Calculated properties

## ZB InP, -3% biaxial strain parallel to (001)
PBE results
V/N: 25.6 Å^3/atom
observed: unstrained InP (F-43m): volume = 25.41 Å³/atom (diffraction)